DFT results

CrAsO4 in No. 109 / r2SCAN+rVV10 / volume 10 Å³ per atom
AuTe2Br in No. 63 / r2SCAN+rVV10 / density 7.77 g/cm³ / cohesive energy 2.80 eV/atom / states at Fermi level 0.077 per eV per atom
Ba2EuO3 in P-3m1 / r2SCAN+rVV10 / volume 19 Å³ per atom
Rb3OCl in No. 140 / hybrid DFT (HSE06) / energy of formation -1.3 eV per atom
Lu3Pt4Ge4 in No. 71 / DFT (r2SCAN) / net moment 0.0 μB per atom
GdZnIn in P63mc / DFT (r2SCAN) / density 8.10 g/cm³ / energy above competing phases -62 meV/atom / cohesive energy 3.19 eV/atom / states at Fermi level 0.11 per eV per atom
K2Zr2S5 in Pmm2 / the learned potential PET-MAD, at its own relaxed structure and not DFT's / volume in a learned potential, at its own relaxed structure 27.31 Å³ per atom / formation energy in a learned potential, at its own relaxed structures -1.705 eV per atom / energy above rivals in a learned potential, at its own relaxed structures 65 meV per atom
Nd2O3 in No. 127 / DFT (r2SCAN) (remark: 4f levels left out) / calculated band gap 1.2 eV [observed: Nd2O3 (P-3m1): band gap = 4.6 eV]
UPd2Al2 in P4/nmm / DFT (r2SCAN) / net moment 0.0 μB per atom
eta-Hf3N2 in No. 166 / r2SCAN+rVV10 / energy of formation -1.7 eV per atom
ScBeSi in P-62m / DFT (r2SCAN) / net moment 0.0 μB per atom
Cs12Cr5O16F7 in R3 / r2SCAN+U / energy of formation -2.4 eV per atom
NbH3 in Fm-3m / DFT (r2SCAN) / energy of formation 0.1 eV per atom
SrCa5Sn3 in No. 44 / DFT (r2SCAN) / energy of formation -0.7 eV per atom
KY2CuS4 in No. 63 / DFT (r2SCAN) / volume 23 Å³ per atom [observed: volume = 22.50 Å³/atom (diffraction)]
Cs3Mn5O12 in No. 1 / r2SCAN+U (remark: the magnetic order is undecided) / net moment 0.3 μB per atom